Computed values

With DFT (PBEsol), we obtain for MgAl₂O₄ (magnesium aluminate) (#160) a bulk modulus of 192 GPa. Experimentally, MgAl2O4 (Fd-3m) has a bulk modulus of 194 GPa (300 K).
Calculations on CdPbSe2 (R-3m) with DFT-LDA yield a bulk modulus of 69 GPa.
With PET-OMat-S (machine-learned potential), we obtain for ordered Mg₀.₅Cd₀.₅CuO₂ (#156) a bulk modulus of 111 GPa.
With EAM (force field), we obtain for 3C-silver a bulk modulus of 104 GPa. Experiment gives it a bulk modulus of 104 GPa (fcc, 293 K, adiabatic).
Calculations on Co2 Pt1 Si6 (#164) with PET-OMat-S (machine-learned potential) yield a bulk modulus of 146 GPa.
Calculations on SnGe (P63/mmc) with DFT (PBEsol) yield a bulk modulus of 53 GPa.
Calculations on C (carbon) (#227) with PET-OMAD-S (machine-learned potential) yield a bulk modulus of 424 GPa. In experiments on it, the bulk modulus is 442 GPa (diamond, isothermal).
With SevenNet-l3i5 (machine-learned potential), we obtain for ordered AlP₀.₇₅Sb₀.₂₅ (#38) a bulk modulus of 66 GPa.
With RPBE, we obtain for elpasolite Cs2NaLaCl6 (Fm-3m) a bulk modulus of 18 GPa.
With SevenNet-l3i5 (machine-learned potential), we obtain for Ca2 O6 Ti1 V1 (#123) a bulk modulus of 172 GPa.
With PET-OMat-S+D3(BJ) (machine-learned potential), we obtain for Bi8 In1 Li1 Te14 (#10) a bulk modulus of 42 GPa.
With MACE-MPA-0 (machine-learned potential), we obtain for C7 Ta5 Zr2 (#12) a bulk modulus of 353 GPa.
Calculations on Ba2 O9 Pb1 Ti3 (#164) with DFT (PBEsol) yield a bulk modulus of 184 GPa.
With DFT (PBEsol), we obtain for Cu1 Se3 (#123) a bulk modulus of 47 GPa.
With GFN1-xTB (tight binding), we obtain for TaSi3Ge4 (P-4m2) a bulk modulus of 78 GPa.
Calculations on Mn1 Ta2 V1 (#10) with vdW-DF-cx yield a bulk modulus of 219 GPa.
Calculations on MoO₂ (molybdenum dioxide) (#227) (at the lattice parameters of MnO₂) with DFT (PBEsol) yield a bulk modulus of 139 GPa.
Calculations on Fe2 N3 (#164) with DFT (PBEsol) yield a bulk modulus of 243 GPa.
Calculations on C1 Hf1 Mo1 N1 (#123) with DFT (PBEsol) yield a bulk modulus of 304 GPa.
With LAK, we obtain for B1 indium nitride a bulk modulus of 171 GPa. In experiments on it, the bulk modulus is 170 GPa.
Calculations on hcp Hf (P63/mmc) with MACE-MPA-0 (machine-learned potential) yield a bulk modulus of 119 GPa. When it is measured, the bulk modulus is 112.9 GPa (hcp (alpha), high-pressure XRD).
Calculations on Co1 Ge4 Ni7 Si4 (#6) with SevenNet-0 (machine-learned potential) yield a bulk modulus of 152 GPa.
With MACE-MPA-0 (machine-learned potential), we obtain for CsBiNb2O7 (P4/mmm) a bulk modulus of 76 GPa.
Calculations on Hg1 Pb1 S1 Te1 (#160) with MACE-MPA-0 (machine-learned potential) (remark: doubtful: it relaxed to a cell whose proportions differ from the given one's by over 8%) yield a bulk modulus of 16 GPa.